Simulation summary

formula & symmetry & method & result & lab value \\
\hline
K₂ThS₃ (potassium thorium sulfide) & C2/m & r²SCAN+rVV10 & aa component of the lattice thermal conductivity tensor at 300 K (BTE with r2SCAN force constants) 2.67 W m-1 K-1; component of the lattice thermal conductivity tensor along b at 300 K (DFT-r2SCAN, BTE) 2.14 W m-1 K-1; phonon thermal conductivity along the c axis at 300 K from r2SCAN Boltzmann transport calculations 1.68 W m-1 K-1; r2SCAN BTE mean free path Λ_50 at 50% thermal conductivity accumulation at 300 K 27.4 nm; mean κ_lat at 300 K with no phonon–isotope scattering (r2SCAN phonon BTE) 2.12 W m-1 K-1; relative weight of four-phonon processes in the scattering of heat-conducting phonons at 300 K (r2SCAN Boltzmann transport) 9.0 % & - \\
Nd₆MgS₈ (neodymium magnesium sulfide) & Fm-3m & r²SCAN & ρ(300 K) 25 uOhm cm & - \\
TaNb2C2 & R-3m & r²SCAN & shear modulus of elasticity 147 GPa; Young's modulus (Y) 373 GPa & - \\
intermetallic HfRu & Fd-3m & r²SCAN & enthalpy of formation -0.1 eV per atom & HfRu (Pm-3m): formation enthalpy -183.6 kJ/mol (calorimetry) \\
Al₂Te₂O₅(TeO₃)₂ & P1 & HSE06 & total (electronic + ionic) dielectric constant 8 & - \\
Y₃ZrF (yttrium zirconium fluoride) & Pm-3m & r²SCAN, with independent particles & film extinction coefficient at 193 nm 1.34; film n at 193 nm 0.77 & - \\
monoclinic lanthanum borate & - & HSE06+D3 & calculated direct band gap 6.65 eV; density ρ 5.26 g/cm3; signed distance to the hull of all other phases (positive above) 19 meV per atom & density 5.06 g/cm³ (high-temperature monoclinic, directly measured density) \\
cadmium tin phosphide chalcopyrite & - & HSE06 with spin-orbit coupling where it matters, at 300 K & m*_DOS,e (HSE06) 0.09 m_0 & - \\
CuCdAlS3 & Cm & HSE06 & enthalpy of formation -0.9 eV per atom & - \\
Y₂GaTe (yttrium gallium telluride) & Cmcm & HSE06 & enthalpy of formation -1.2 eV per atom & - \\
RbK₂Ho(PO₄)₂ & P-3m1 & r²SCAN & mean atomic volume 15 A^3/atom & - \\
chalcopyrite cadmium germanium phosphide & I-42d & HSE06+D3 & mean atomic volume 22 A^3/atom & volume 22.15 Å³/atom (diffraction) \\